We ran r2SCAN+D3(BJ)+SOC on Au1 Mg3 Zn2 in #123 and found that its heat of formation is -0.26 eV atom⁻¹.
When Br2 Cl2 Cs2 Ge1 in #139 is calculated with DFT (r2SCAN), the average electron effective mass is 0.28 m_0.
When wurtzite GaN (+2.4% uniaxial strain parallel to [11̄00]) is calculated with PET-OMat-S (machine-learned potential), the volume per atom is 11.9 Å^3/atom. When unstrained GaN (P63mc) is measured, the volume is 11.52 Å³/atom (diffraction).
When Ga1 Rh1 S1 in #31 is calculated with RPA@r2SCAN, the heat of formation is -0.60 eV atom⁻¹.
We ran MACE-MPA-0 (machine-learned potential) on K3 O9 P1 Ta2 in #164 and found that its Voigt–Reuss–Hill shear modulus is 128.0 GPa, its Hill-averaged Young's modulus is 312.4 GPa, its C11 is 357.6 GPa, its C12 is 102.9 GPa, its C13 is 101.0 GPa and its C33 is 352.9 GPa.
We ran rVV10 on ordered ZnCl₁.₅Br₀.₅ in #25 and found that its heat of formation is -1.26 eV atom⁻¹.
We ran DFT (r2SCAN) on Ba1 Bi2 Na4 in #166 and found that its volume per atom is 33.2 Å^3/atom.
We ran HISS on Pd2 Pt1 Sn1 in #123 and found that its C13 is 144.7 GPa, its C33 is 263.3 GPa, its C44 is 85.67 GPa, its Poisson's ratio (Hill) is 0.334, its polycrystalline longitudinal elastic wave velocity v_l is 4.537 km/s and its polycrystalline shear wave velocity is 2.264 km/s.